Calculated properties

DFT (r2SCAN) predicts that the (110) facet of Mo1 Ru1 Si1 (F-43m, no. 216) (t_film = 6.1 Å) has an E_surf of 2.62 J m-2.
DFT (r2SCAN) predicts that a nanosheet of vanadium(III) chloride (R-3, no. 148) (1 layer thick) has an EA of 5.99 eV.
DFT (PBE) gives the (111) surface of Ru (Fm-3m) (17.6 Å film) a vacuum work function of 4.96 eV. In the lab, Ru (hcp, P63/mmc) shows a work function of 4.52 eV (photoelectric).
DFT (PBEsol) predicts that a (001) film of CaSi (about 10 Å thick, with Sc for the outermost Ca) has a vacuum work function of 3.77 eV.
hybrid DFT (HSE06) gives a sheet of Sb4Se3Te3 (Pm) (2 layers) (remark: doubtful) an EA of 4.81 eV.
hybrid DFT (HSE06) gives Co3 S2 Sn2 (R-3m, no. 166) a largest atomic spin magnetic moment of 0.517 Bohr magnetons. When it is measured, the ordered moment is 0.3 μB (rhombohedral shandite, for Co, earlier transport measurements as cited).
DFT (r2SCAN) gives the neutral As self-interstitial (As_i) in As2 Ga1 In1 (P3m1, no. 156) (36-site supercell) a maximum atomic displacement in the host lattice of 1.328 Å.
optB86b-vdW predicts that diamond-cubic Ge (Fd-3m) has an incompressibility of 61 GPa. As measured, Ge (Fd-3m) has a bulk modulus of 75 GPa (diamond, 300 K).
DFT (PBEsol) gives Au1 Br2 I1 Rb1 (P-1, no. 2) an atomic volume of 34.7 A^3/atom.
DFT-LDA predicts that the (100) surface of Cr3B4 (Immm) (7.3 Å film) (remark: doubtful) has a near-Fermi-level density of states (DOS, window half-width ≈ 0.2 eV) of 0.771 states/eV per atom.
DFT (PBEsol) predicts that the (001) surface of W2Mo5 (C2/m) (10.3 Å film) has a vacuum work function of 4.04 eV.
DFT (PBEsol) predicts that the (11-20) facet of Cd5 S4 Se1 (R3m, no. 160) (t_film = 8.3 Å) has an IP of 5.93 eV.
HSE06@PBE predicts that a nanosheet of Ag2 Cl6 Re1 (R-3, no. 148) (number of layers: 2) has an EA of 4.74 eV.
DFT (r2SCAN) predicts that Au8 Ge1 Pb3 (P-4m2, no. 115) has a D_calc of 14.85 g/cc, an average distance from Pb to its 16 nearest neighbors of 3.354 Å and an average distance from Ge to its 16 nearest neighbors of 3.318 Å.
rev-vdW-DF2 predicts that a substitutional As impurity at the Si site (As_Si) (next to 1 C) in C1 Si3 (P3m1, no. 156) (site fraction 1/27) has a near-Fermi-level density of states (DOS, window half-width ≈ 0.4 eV) of 0.200 states/eV per atom.
PET-MAD-S 1.6 (machine-learned potential) predicts that Al1 Ga4 N8 Sc1 Y2 (P3m1, no. 156) has a polycrystalline shear modulus in the Voigt-Reuss-Hill approximation of 34.51 GPa, an E_Hill of 96.21 GPa, a single-crystal elastic constant C11 of 247.3 GPa, a single-crystal elastic constant C12 of 93.35 GPa, a single-crystal elastic constant C13 of 98.92 GPa and a single-crystal elastic constant C33 of 289.1 GPa.